DFT results

1. tetragonal zircon BiVO4 in No. 141, Hf_{Bi}, substituted fraction x = 1/6: LDA+U total spin moment per cell 1.001 μB, highest spin moment of any atom 0.522 μB
2. orthorhombic CaCl2 in No. 58: GGA-PBEsol (remark: doubtful) unit-cell parameter a 6.279 Å [measured: a = 6.261, b = 6.429, c = 4.167 Å (298 K, X-ray powder diffraction, on the paper's own axes)]
3. FrSnTe3 in No. 2, (0 0 1)-oriented surface, 7.1 Å thick layer: GGA-PBEsol E_vac − E_VBM 3.63 eV
4. Zn3CoTe4O12 in No. 2: MACE-MPA-0 (machine-learned potential) isotropic aggregate VS 2.384 km s⁻¹, θD from elastic constants 341.7 K
5. Pt3Ni5 in No. 65, neutral O_{i}, 32-site supercell, μ_Pt at the Pt-rich limit: GGA-PBEsol formation energy E_f 0.65 eV
6. FrLiZnPo2 in No. 119, (1 0 0)-oriented surface, 9.1 Å thick layer: SG4 electron affinity (EA) 3.15 eV
7. Ti8In in No. 139, (0 0 1)-oriented surface, 5.9 Å thick layer: r²SCAN mean NN distance 2.753 Å, slab thickness between the outermost nuclei 4.083 Å, minimum interatomic distance 2.704 Å
8. Ti6CN2 in No. 136: r²SCAN atomic volume 12.5 A^3/atom
9. Ni4Cu3 in No. 139, (1 0 0)-oriented surface, 4.9 Å thick layer: GGA-PBEsol magnetization M 0.34 μB per atom
10. wolframite-type GaTaO4, Pd_{Ta}, substituted fraction x = 1/4: DD-r²SCANH calculated max. energy gap near EF 2.028 eV, calculated electronic gap between occupied and empty levels 1.278 eV, total spin moment per cell 1 μB, highest spin moment of any atom 0.349 μB [measured: undoped GaTaO4 (P2/c): band gap = 4.61 eV (powder, diffuse reflectance)]
11. RbKCa2Sb2 in No. 99, Ba_{Rb}, substituted fraction x = 1/4: EV93 highest spin moment of any atom 0.028 μB
12. theta-CuGa2, Ni_{Cu}, substituted fraction x = 1/8: WC (remark: doubtful: it includes the strain energy of another functional's geometry) energy of substitution -0.72 eV
13. ScNi in No. 221, (1 1 0)-oriented surface, 17.7 Å thick layer: DFT-LDA surface energy σ 1.54 J m⁻²
14. Co3PdNi in R3m: MGGAC DOS near EF (about ±0.2 eV) 0.874 states/eV per atom, spin polarisation near the Fermi level -67.30 %, highest spin moment of any atom 1.981 μB
15. Sr5Pt2Sn in No. 69, Ni_{Pt}, substituted fraction x = 1/8: r²SCAN DOS near EF (about ±0.4 eV) 0.544 states/eV per atom
16. Cu2Sb-type MnAlGe in No. 129, Ni_{Ge}, 25% Ni doping: r²SCAN DOS near EF (about ±0.4 eV) 0.483 states/eV per atom, spin polarisation near the Fermi level -13.40 %, total spin moment per cell 10.1 μB, highest spin moment of any atom 2.635 μB
17. Sr2NiO3Cl in No. 129, (1 0 0)-oriented surface, 3.8 Å thick layer: HSE (remark: doubtful) calculated electronic band gap 0.97 eV
18. K2HfZrO6 in No. 8: TASK electron band mass 1.22 m_0
19. Ra2YOsO6 in No. 225, N_{O}, substituted fraction x = 1/18: r²SCAN (remark: not the ground state) unit-cell parameter a 8.467 Å, mean separation between the doped site and its nearest neighbour (NN) 1.735 Å, relative change in volume per atom 0.206 %
20. Sr2Rh2GeSi in P4mm, Ca substituting for Sr (next to 4 Rh and 4 Si), 1 in 8: GGA-PBEsol unit-cell parameter a 4.092 Å, c 8.269 Å, average bond length at the dopant site (8 nearest neighbors) 3.114 Å, relative change in volume per atom -2.191 %
21. Ta2W in No. 139, (0 0 1)-oriented surface, 19.5 Å thick layer: HSE (remark: doubtful: it includes the strain energy of another functional's geometry) surface energy σ 2.79 J m⁻²
22. TiAgAl2 in No. 123, neutral Ti_{Ag}, pure-element reservoirs, 32-atom supercell: rVV10 (remark: doubtful: it includes the strain energy of another functional's geometry) formation energy E_f -0.06 eV
23. YRh4NiGa2 in No. 123, neutral v_{Ga} (8-fold site), simulation box of 32 atoms: r²SCAN average nearest-neighbor outward relaxation at the defect site -0.031 Å, maximum host-atom displacement Δr_max 0.056 Å
24. MnBiS2 in No. 12: r²SCAN magnetization M 1.01 μB per atom
25. EuHgSnS4 in Ama2: GGA-PBEsol unit-cell parameter a 10.17 Å, lattice parameter b 10.14 Å, c 6.562 Å
26. D022 VAl3, Ga_{Al} (site 1 of 2), substituted fraction x = 1/27: r²SCAN energy of substitution 0.12 eV
27. Ag2SiS3 in No. 36, (1 0 0)-oriented surface, 17.1 Å thick layer: GGA-PBEsol E_vac − E_VBM 5.64 eV
28. SrWO4 in C2/c, Au substituting for W, 1 in 4: DD-RSH-CAM calculated electronic gap between occupied and empty levels 3.440 eV, total spin moment per cell 3 μB, highest spin moment of any atom 0.760 μB
29. MgCdSeTe in No. 9: TM electron band mass 0.15 m_0
30. NbVMo2B4 in No. 38, (0 1 0)-oriented surface, 6.3 Å thick layer: r²SCAN DOS near EF (about ±0.2 eV) 0.594 states/eV per atom
31. Mo4Co3 in Cmmm: HSE12s DOS near EF (about ±0.4 eV) 0.580 states/eV per atom
32. Sn2HfSiO6 in No. 146, two-dimensional (2D) nanosheet, 1 layer thick: r²SCAN electron affinity (EA) 1.70 eV